Computed values

GGA-PBEsol run on Au2Pd6Pt(100) surface in C2/m, 8.3 Å slab finished: calculated band gap = 0.00 eV
HSE run on Al2NiTi(110) surface in P4/mmm, 10.0 Å slab finished: calculated band gap = 0.00 eV
GGA-PBEsol run on Sc3BC3, (110)-oriented film, film thickness ~12 Å, plane indexed on the ordered lattice finished: calculated band gap = 0.00 eV
HSE12 run on AuAgCs2Te2(11-20) surface in P-6m2, 9.5 Å slab finished: calculated band gap = 2.81 eV
HSE run on FrCuO in Cmcm, (100) surface, 12.2 Å film finished: calculated band gap = 1.66 eV
GGA-PBEsol run on Cu2C2N2SeS in Pm finished: calculated band gap = 1.97 eV
HSE run on GaAu2Sr in P63/mmc finished: calculated band gap = 0.00 eV
r²SCAN run on SnCuSb2(110) surface in I-42d, 10.9 Å slab finished: calculated band gap = 0.00 eV
HISS run on Bi2PtSe(11-20) surface in R-3m, 7.9 Å slab finished: calculated band gap = 0.00 eV
rVV10 run on GdSI in Pmmn, two-dimensional structure, 1-layer finished: calculated band gap = 1.54 eV
HSE run on IrAsTe in Pca21 finished: calculated band gap = 1.36 eV
HSE run on In2CuSb2(001) surface in P21/c, 11.2 Å slab finished: calculated band gap = 0.00 eV
TM run on CaNi2In2 in C2/m finished: calculated band gap = 0.00 eV
HISS run on Hf2Zr2VN5 in C2/m finished: calculated band gap = 0.00 eV
r2SCAN+SOC run on Ru(0001) surface in R-3m, 17.1 Å slab finished: calculated band gap = 0.00 eV [observed: bulk Ru (phase not stated): band gap = 0 eV (a metal, no gap)]
HSE run on Al2Ni2Se5 in P-3m1, two-dimensional structure, 1-layer (remark: not the ground state; doubtful) finished: calculated band gap = 0.00 eV
HSE run on BaSI in C2/m, (010) surface, 12.7 Å film finished: calculated band gap = 2.67 eV
HSE run on Zn2Au2La in I4/mmm finished: calculated band gap = 0.00 eV
HSE run on BiAg2Ca2Sb in Pmc21 finished: calculated band gap = 0.32 eV
HSE run on Ga4As2PBi in P-42m finished: calculated band gap = 0.39 eV
GGA-PBEsol run on Ti3Te, (111)-oriented film, film thickness ~7 Å finished: calculated band gap = 0.00 eV
HSE run on Co3Ru5 in P3m1 finished: calculated band gap = 0.00 eV
LDA run on In2AsSb in P-4m2 finished: calculated band gap = 0.00 eV [observed: InAs0.50Sb0.50 (alloy, zinc blende, F-43m): band gap = 0.11 eV (film, 5 K, magneto-infrared transmission)]
MS-PBEl run on ZnMg2Si(010) surface in Amm2, 5.8 Å slab finished: calculated band gap = 0.00 eV